r²SCAN+U run on CoTiF8 (cobalt titanium fluoride) (space group C2/m) finished: E_form = -2.6 eV atom⁻¹
r²SCAN+rVV10 run on NbReO6 (niobium rhenium oxide) (space group P4mm) finished: volume per atom = 14 Å³ per atom
PBE+U run on BeFe2O4 (beryllium ferrite) (space group Fd-3m) finished: E_form = -1.9 eV atom⁻¹
r²SCAN run on β-YDS (space group C2/m) finished: bulk modulus K = 148 GPa; vs observed: Y2Si2O7 (γ, P21/c): bulk modulus 112 GPa (ceramic)
r²SCAN+U run on Rb2LiFeF6 (rubidium lithium iron fluoride) (space group Fm-3m) finished: ρ = 4.19 g/cm³
r²SCAN run on Li2CuMn3O8 (space group Cm) finished: ρ = 4.57 g/cm³, energy relative to the most stable decomposition products = 37 meV per atom, energy of cohesion = 4.73 eV atom⁻¹, density of states at the Fermi energy = 0.04 per eV per atom
r²SCAN run on LiMnPdSi (lithium manganese palladium silicide) (space group F-43m) finished: E_form = -0.5 eV atom⁻¹
r²SCAN+U run on CoMn2O5(OH) (space group Pmn21) finished: ρ = 5.30 g/cm³, energy relative to the most stable decomposition products = 46 meV per atom
GGA-PBE run on Y3MnAu5 (space group R-3) finished: volume per atom = 21 Å³ per atom; vs observed: volume 20.97 Å³/atom (293 K, diffraction)
r²SCAN run on NiCoTe2 (space group P-3m1) finished: ρ = 8.32 g/cm³, energy relative to the most stable decomposition products = 114 meV per atom, energy of cohesion = 3.55 eV atom⁻¹, density of states at the Fermi energy = 0.74 per eV per atom
r²SCAN run on La2Hf3N6 (lanthanum hafnium nitride) (space group I4/mmm) finished: E_form = -1.6 eV atom⁻¹
r²SCAN run on ZrOs2Si2 (zirconium osmium silicide) (space group P4/nmm) finished: ρ = 11.02 g/cm³, energy relative to the most stable decomposition products = 166 meV per atom, energy of cohesion = 6.78 eV atom⁻¹, density of states at the Fermi energy = 0.67 per eV per atom
r²SCAN run on CaLuCuTe3 (calcium lutetium copper telluride) (space group R3m) finished: ρ = 6.31 g/cm³, energy relative to the most stable decomposition products = 35 meV per atom, energy of cohesion = 4.12 eV atom⁻¹
HSEsol run on NaCd2GaTe4 (sodium cadmium gallium telluride) (space group I-4m2) finished: volume per atom = 33 Å³ per atom
HSE run on LiMn2AsS (space group P4mm) finished: calculated direct gap Eg^dir = 2.25 eV
r²SCAN run on Lu10Mn12CuC18 (lutetium manganese copper carbide) (space group I-43m) finished: volume per atom = 12 Å³ per atom